Computed values

PtS2 (Pbca)
functional: HSE
calculated band-gap energy: 2.0 eV
experiment: PtS2 (P-3m1): band gap 0.95 eV

Ba2MgAu6Al (R-3m), (11-20) slab, film 10.3 angstroms in thickness
functional: HSE
calculated band-gap energy: 0.0 eV

CsPb2F5 (I4/mmm), (100) slab, film 11.8 angstroms in thickness
functional: HSE
remark: doubtful: the cell's symmetry or starting geometry may have kept it from a lower structure
calculated band-gap energy: 4.7 eV

Co2Hf3Ge4 (C2/m), (010) slab, film 7.9 angstroms in thickness
functional: GGA-PBEsol
calculated band-gap energy: 0.0 eV

CoPd3Ni3 (Imm2), (010) slab, film 8.9 angstroms in thickness
functional: r²SCAN
calculated band-gap energy: 0.0 eV

V10Mn (C2/m), (100) surface, 20.6 Å film
functional: GGA-PBEsol
calculated band-gap energy: 0.0 eV

HfNbMnCo (F-43m), (110) slab, film 4.3 angstroms in thickness
functional: HSE
calculated band-gap energy: 0.0 eV

CeSiO4 (I41/amd), (110) surface, 9.9 Å film
functional: HSEsol
calculated band-gap energy: 3.4 eV

In3Al2PSb4 (Cm), (010) surface, 8.8 Å film
functional: HSE
calculated band-gap energy: 1.5 eV

ZrTaN3 (Pnma), (100) slab, film 8.6 angstroms in thickness
functional: GGA-PBEsol
calculated band-gap energy: 0.7 eV

MnGaSn, film, in (001) orientation,, ≈12-Å-thick layer
functional: HISS
calculated band-gap energy: 0.0 eV

VTe4 (P4/mcc)
functional: HSE
calculated band-gap energy: 0.0 eV

InAl4As2Sb3 (Cm), (010) slab, film 4.3 angstroms in thickness
functional: GW (G₀W₀@PBE)
calculated band-gap energy: 2.7 eV

RuSbAs (P21/c), (010) slab, film 6.4 angstroms in thickness
functional: HSE
calculated band-gap energy: 0.6 eV

NaRuBi2O6 (P21/c), (001) surface, 4.0 Å film
functional: r²SCAN
remark: not the ground state
calculated band-gap energy: 0.8 eV

Rh4InSe8 (F-43m), (001) surface, 10.5 Å film
functional: BEEF-vdW
calculated band-gap energy: 0.0 eV

Ti2TaCu6 (P6/mmm), (10-10) slab, film 12.6 angstroms in thickness
functional: HSE
calculated band-gap energy: 0.0 eV

MgY2Se3, film, in (001) orientation,, thickness ≈ 9 Å, indices referred to the ordered cell, Sc substituted for the outermost Y
functional: HSE
calculated band-gap energy: 0.0 eV

Cu3AsTe4 (Pmn21), (110) slab, film 10.9 angstroms in thickness
functional: HISS
calculated band-gap energy: 0.0 eV

Cd3ZnS4 (Cm)
functional: PBE0
calculated band-gap energy: 3.0 eV

Bi6Cu2SiGeSe14 (P3)
functional: HSE12
calculated band-gap energy: 2.1 eV

TiNbSi (P-62m), (10-10) slab, film 11.7 angstroms in thickness
functional: GGA-PBEsol
calculated band-gap energy: 0.0 eV

Pt2Ag (P21/m)
functional: DFT-LDA
calculated band-gap energy: 0.0 eV

YScIn2N4 (I-4m2), (100) surface, 11.8 Å film
functional: N12-SX
calculated band-gap energy: 1.8 eV

BaRh2Sn (P63/mmc), (10-10) slab, film 11.8 angstroms in thickness
functional: r²SCAN+SOC
calculated band-gap energy: 0.0 eV

Au3Sn2Ge2 (C2/m)
functional: HSE
calculated band-gap energy: 0.0 eV

Sr2NbN3 (C2/c), (001) surface, 12.5 Å film
functional: HSE
calculated band-gap energy: 2.8 eV

SrNiF6 (R-3m), (11-20) surface, 7.1 Å film
functional: r²SCAN+rVV10
calculated band-gap energy: 2.1 eV

CaNi4Sn2 (I4/mcm), (101) slab, film 8.1 angstroms in thickness
functional: r²SCAN+rVV10+SOC
calculated band-gap energy: 0.0 eV

half-Heusler TaIrGe
functional: WC
calculated band-gap energy: 0.9 eV
experiment: band gap 1.64 eV (cubic half-Heusler (LiAlSi-type), ceramic, 300 K, UV-vis diffuse reflectance)

Cd2TeSe (Pmc21)
functional: GGA-PBEsol
calculated band-gap energy: 0.5 eV

CaCuZnAl (R3m)
functional: BLYP
calculated band-gap energy: 0.0 eV